{"compound": "SnS2 (tin sulfide)", "space_group": "Fd-3m, cubic", "system": "Si incorporated on the Sn sublattice (Si_Sn), x_Si = 25%", "observed": "undoped SnS2 (P-3m1): optical gap = 2.29 eV (300 K, piezoreflectance)", "method": "HSE06", "calculated largest energy gap near the Fermi level [eV]": 1.756, "calculated E_LUMO − E_HOMO [eV]": 1.756}
{"compound": "Nb-Rh compound NbRh", "system": "(101)-cut slab, ca. 11 Å thick, outermost niobium exchanged for zirconium", "method": "r2SCAN", "density of states within about 0.2 eV of the Fermi energy [states/eV per atom]": 0.795}
{"compound": "RhGe4", "space_group": "P3121", "system": "(10-10) surface, 14.3 Å film", "method": "HSE06", "density of states within about 0.2 eV of the Fermi energy [states/eV per atom]": 0.239}
{"compound": "wolframite-type MgMoO4", "space_group": "P2/c, monoclinic", "system": "Hf incorporated on the Mg sublattice (Hf_Mg), 1 out of 4", "observed": "MgMoO4 (C2/m): optical gap = 4.97 eV (the energy at which the edge's Urbach tails converge, from 100 to 500 K, by optical absorption, on a single crystal)", "method": "HSE06", "calculated largest energy gap near the Fermi level [eV]": 2.219, "calculated E_LUMO − E_HOMO [eV]": 1.238, "total magnetization of the cell [μ_B]": 2, "largest on-site spin moment [μ_B]": 0.573}
{"compound": "Li2TeS3", "space_group": "P21/c", "system": "(010) surface, 5.7 Å film", "method": "r2SCAN", "remark": "doubtful: it includes the strain energy of another functional's geometry", "surface energy [J m⁻²]": 0.5}
{"compound": "GeO6SiSn", "space_group": "P312, trigonal", "system": "(11-20) facet, 9.6 Å thick film", "method": "MACE-MPA-0 (machine-learned potential)", "surface energy [J m⁻²]": 1.2}
{"compound": "SrCuBiSe3 (strontium copper bismuth selenide)", "space_group": "P-1, triclinic", "system": "neutral interstitial Xe (Xe_i), 36-atom supercell", "method": "r2SCAN", "max. displacement of host atoms [Å]": 0.568}
{"compound": "monazite-type LaO4V", "system": "H incorporated on the O sublattice (H_O) (site 1 of 4), 1 out of 16", "method": "PBEsol", "total magnetization of the cell [μ_B]": 1, "largest on-site spin moment [μ_B]": 0.592}
{"compound": "CdSeTe4Zn4", "space_group": "R3m, rhombohedral", "system": "(11-20) facet, 8.6 Å thick film", "method": "Stillinger-Weber (force field)", "surface energy [J m⁻²]": 0.7}
{"compound": "CdCsF6NiRb", "space_group": "F-43m, cubic", "method": "LMBJ", "remark": "not the ground state", "magnetic moment per atom [μ_B/atom]": 0.2}
{"compound": "Y2CoAl", "space_group": "P4/mmm", "system": "(110) surface, 7.2 Å film", "method": "HSE06", "calculated energy gap [eV]": 0.0}
{"compound": "Ti-Pd-Al compound TiPd9Al2", "space_group": "P4/mmm, tetragonal", "system": "Ag incorporated on the Pd sublattice (Ag_Pd) (site 3 of 4), 1 out of 36", "method": "SevenNet-0 (machine-learned potential)", "substitution energy E_sub [eV]": 0.6}